Simulation summary

Ag2Al2Mg (space group C2/m)
functional: r2SCAN meta-GGA
volume: 17.4 Å³ per atom

N3PSc4 (space group Pm-3m)
functional: PET-OMat-S (machine-learned potential)
volume: 13.5 Å³ per atom

AgF6NaPt (space group P312)
functional: rev-vdW-DF2
remark: doubtful
hole mass (harmonic mean over directions): 6.460 m_e

Au2Mg2Y (space group I4/mmm), using the YAu2Al2 cell parameters
functional: optB88-vdW
density of states within about 0.2 eV of the Fermi level: 0.541 states/eV per atom

Rb2Sb2STeSe2 (space group P1)
functional: r2SCAN meta-GGA
mean distance from Te to its 2 nearest neighbours: 2.946 Å

ordered YIn0.5Al0.5 (space group Amm2)
functional: PET-OMAD-S (machine-learned potential)
bulk modulus: 57 GPa

CuIn3Sb2Te2 (space group P-4m2)
functional: PET-OMAD-S (machine-learned potential)
formation energy: -0.14 eV per atom

rock-salt HfN (space group Fm-3m), -1.2% uniaxial strain along [111]
functional: OFR2
computed band gap: 0.00 eV
lab value: unstrained HfN (Fm-3m): band gap 0 eV (a metal, no gap)